First-principles data

RbBe2(BO3)F2 in R32
functional: r2SCAN+rVV10
volume: 12.1 Å³ per atom
experimental value: volume 12.53 Å³/atom (293 K, diffraction)

Ce7La4O20 in #2
functional: r2SCAN
volume: 15.1 Å³ per atom

BiCaSc in #129
functional: r2SCAN
volume: 28.8 Å³ per atom

Na2O4SnZn in #7
functional: r2SCAN+rVV10
volume: 14.3 Å³ per atom